Simulation summary

* Pb2MgSe3 in Immm: DFT (PBEsol) atomic volume 26 Å³/atom
* CsBaBi in P4/nmm, at a pressure of 3 GPa: DFT (PBEsol) Debye temperature from elastic constants 72.58 K
* CaPbTe2 in P4/mmm, lattice fixed to that of CaSnTe2: DFT (PBEsol) harmonic mean of the directional hole effective masses 0.107 m₀, G_H 25.69 GPa, isotropic Young's modulus in the Voigt–Reuss–Hill (VRH) scheme 65.78 GPa, second-order elastic constant C11 87.26 GPa, second-order elastic constant C12 54.76 GPa, second-order elastic constant C13 11.24 GPa
* cadmium metaniobate (CdNb2O6) in C2/m, -2.4% equibiaxial strain in (001): DFT (r2SCAN) strong optical absorption onset E_onset at 10 μm⁻¹ 4.585 eV, optical reflectivity at a wavelength of 589 nm 14.66 %, RI at 589 nm 2.241, extinction coefficient at 589 nm 0.000, RI at 193 nm 2.142, extinction coefficient at 193 nm 1.446
* LaCoGaSi in Cmcm: DFT (PBEsol) Debye temperature from elastic constants 272.6 K
* CdZnTe2 in P-4m2, +3% uniaxial strain along [110]: HSE06+BSE median of the optical transition energies 3.933 eV
* Au3PSe4 in Pmn21: AM05 formation enthalpy 0.1 eV atom⁻¹
* Fe3Zn in Immm: optPBE-vdW net magnetic moment μ 1.7 Bohr magnetons per atom
* Ni8AuInSn2 in P3m1, at 4 GPa: DFT (r2SCAN) atomic volume 13 Å³/atom
* Ca2La3YO8 in Amm2: DFT (PBEsol) median of the optical transition energies 7.236 eV
* NaSnF2Br in P21/m: DFT-LDA theoretical band gap E_g 3.1 eV
* ordered Hg0.75Zn0.25S0.5Se0.5 in Cmm2: DFT-LDA (remark: doubtful: it includes the strain energy of another functional's geometry) formation enthalpy -0.4 eV atom⁻¹
* Ge2Se5 in C2/m: hybrid DFT (HSE06) average first-shell bond length around the Se site 2.658 Å
* ZrPd2CoSi4 in Pm: MACE-MPA-0 (machine-learned potential) (remark: doubtful: it relaxed to a cell whose proportions differ from the given one's by over 8%) formation enthalpy -0.5 eV atom⁻¹
* HfVSn2S8 in P3m1, +1% biaxial strain in the (0001) plane, other dimensions held: HSE06+D3(BJ) net magnetic moment μ 0.1 Bohr magnetons per atom
* LaNiO6Br in P312: r2SCAN+rVV10 (remark: not the ground state) formation enthalpy -1.2 eV atom⁻¹
* Zr5Ni2Rh in P-4m2: DFT (r2SCAN) DOS within ~0.2 eV of E_F 0.845 states/eV per atom
* VCu3 in P6_3/mmc: HISS (remark: not the ground state) atomic volume 13 Å³/atom
* YInSe3 in R3m: DFT-LDA CBM effective mass 0.19 m₀
* delafossite ScCuO2 in R-3m: DFT (PBEsol) atomic volume 13 Å³/atom; vs expt.: volume = 12.75 Å³/atom (diffraction)
* Sc5PdGe4 in P4/mmm: AM05 DOS within ~0.2 eV of E_F 0.787 states/eV per atom
* C2H9N4O4Sb in Cc: rVV10 formation enthalpy -0.7 eV atom⁻¹
* KLi2Pb2Cl8 in P-1: DFT (PBEsol) atomic volume 29 Å³/atom
* YRh2GeP in I4mm: OFR2 DOS within ~0.2 eV of E_F 0.563 states/eV per atom
* U2Nb in I4/mmm: MACE-MPA-0 (machine-learned potential) formation enthalpy 0.1 eV atom⁻¹
* NaLaRuH6 in F-43m: hybrid DFT (HSE06) theoretical band gap E_g 3.7 eV
* Hf4Se in Pm-3m: WC DOS within ~0.2 eV of E_F 0.719 states/eV per atom
* SrNiPdSn in P-6m2: DFT (PBEsol) atomic volume 22 Å³/atom
* Ge3Ga2Se3Te3 in R3m: hybrid DFT (HSE06) theoretical band gap E_g 0.0 eV
* Nb2Ti3S2Se8 in P3m1: r2SCAN+rVV10 DOS within ~0.4 eV of E_F 0.400 states/eV per atom
* ThCr2Si2-type LaCo2Si2: PET-OMat-S (machine-learned potential) atomic volume 16 Å³/atom; vs expt.: volume = 16.27 Å³/atom (diffraction)
* Fe2GaC in P-6m2, -3% biaxial strain in the (10-10) plane, other dimensions held: DFT (PBEsol) DOS within ~0.4 eV of E_F 0.665 states/eV per atom, maximum local spin moment 1.137 μB, strain-induced change in total energy 29.33 meV/atom, average in-plane stress (tensile positive) -16.57 GPa